Calculations on Nb3CP2 [R32] with PET-OMat-S (machine-learned potential) yield a ΔEf of -0.55 eV atom⁻¹.
With LDA, we obtain for GaCe3 [Pm-3m] (cell parameters taken from Ce3Al) a magnetization M of 0.00 μB per atom.
With PBE, we obtain for rutile-type WO2 a lowest zone-center optical phonon frequency (negative if imaginary) of 144.4 cm-1.
Calculations on Ga4ScYN6 [Cm] (under biaxial strain of +1.6% in the (100) plane, other dimensions fixed) with PBEsol yield an electron effective mass of 0.40 m0.
With MACE-MPA-0 (machine-learned potential), we obtain for BaCaHf2O6 [Pmm2] a lowest zone-center optical phonon frequency (negative if imaginary) of -116.5 cm-1.
Calculations on PdIr2 [I4/mmm] (-3% axial strain in the [001] direction) with PBE yield an a-axis lattice constant of 2.783 angstrom, a cell parameter along the c axis of 11.34 angstrom, a ρ_calc of 18.57 g cm⁻³, an average nearest-neighbour interatomic distance of 2.689 angstrom, a min. Ir–1NN distance of 2.649 angstrom and a d_max from Ir to its first coordination shell of 2.783 angstrom.
Calculations on V2Hf3S2Se8 [P3m1] with optB88-vdW yield a magnetization M of 0.14 μB per atom.
With PBEsol, we obtain for LaCaNaCl6 [P312] an average volume per atom of 28.0 A^3/atom.
With PBE, we obtain for Pb2SSe [R-3m] (-1.5% axial strain in the [1-100] direction) an E(ε) − E(0) of 1.173 meV atom⁻¹ and a uniaxial stress (tension positive) of -0.859 GPa.
Calculations on arsenopyrite FeAsS (+2% equibiaxial strain in (100)) with PBEsol yield an a-axis lattice constant of 5.657 angstrom, a cell length b of 5.717 angstrom, a cell parameter along the c axis of 5.810 angstrom, a ρ_calc of 6.237 g cm⁻³, an average nearest-neighbour interatomic distance of 2.246 angstrom and a min. As–1NN distance of 2.385 angstrom. As measured, FeAsS (P21/c) has a = 5.761, b = 5.684, c = 5.767 Å (single crystal, 298 K, single-crystal X-ray diffraction, on the paper's own axes). As measured, unstrained FeAsS (arsenopyrite, P21/c) has a density of 6 g/cm³ (specific gravity).
With AM05, we obtain for ZrHfN2 [P-6m2] (-0.5% axial strain in the [1-100] direction) (remark: doubtful) a mean carrier speed at the Fermi energy of 4.676 10⁵ m/s.
Calculations on tetragonal perovskite TiBaO3 (+1.5% equibiaxial strain in (100)) with rigid-ion Morse (force field) (remark: doubtful) yield an E(ε) − E(0) of 3.570 meV atom⁻¹ and an average in-plane stress (σxx + σyy)/2 (tensile > 0) of 2.911 GPa.
Calculations on Ta4C5 [I4/m] with LDA (remark: doubtful: it includes the strain energy of another functional's geometry) yield a ΔEf of -0.18 eV atom⁻¹.
Calculations on CuAlTi2 [P4mm] with r2SCAN yield a mean density of states in a window of roughly ±0.2 eV centred on EF of 0.718 states/eV per atom and a mean carrier speed at the Fermi energy of 2.724 10⁵ m/s.
Calculations on B2NP [R3m] with PBE yield a lowest zone-center optical phonon frequency (negative if imaginary) of 296.9 cm-1 and an average high-frequency dielectric constant of 7.777.
With SevenNet-l3i5+D3(BJ) (machine-learned potential), we obtain for TiGeO4 [F-43m] an average volume per atom of 23.0 A^3/atom.
With PET-OMAD-S (machine-learned potential), we obtain for SnSi3Ge4 [Amm2] (-1% equibiaxial strain in (010)) an average volume per atom of 22.6 A^3/atom.
With vdW-DF-cx, we obtain for argutite (GeO2) (at p = 6 GPa) (remark: doubtful: the differences between the cells may be largely numerical noise or rounding) a lowest zone-center optical phonon frequency (negative if imaginary) of 74.82 cm-1.
With PBE, we obtain for AlIn2ScN4 [Cm] a ΔEf of -0.65 eV atom⁻¹.
Calculations on SnSSe [P-3m1] (at 2 GPa) with rev-vdW-DF2 yield an average volume per atom of 23.2 A^3/atom.
Calculations on ScCu2InO4 [C2/m] (+3% uniaxial strain along [001]) with PBEsol (remark: doubtful) yield a static relative permittivity of 11.7.
With r2SCAN, we obtain for AlGa2InSb4 [Pmm2] (under biaxial strain of -2.4% in the (001) plane, other dimensions fixed) an E(ε) − E(0) of 13.59 meV atom⁻¹ and an average in-plane stress (σxx + σyy)/2 (tensile > 0) of -3.139 GPa.
Calculations on Cd3SSeTe [P3m1] with r2SCAN (remark: without LO-TO splitting) yield a highest phonon wavenumber at q = 0 (without LO–TO splitting) of 266 cm-1.
Calculations on SnSi3C2Ge2 [Cm] (-1% uniaxial strain along [100]) with PET-OMat-S (machine-learned potential) yield an average volume per atom of 16.9 A^3/atom.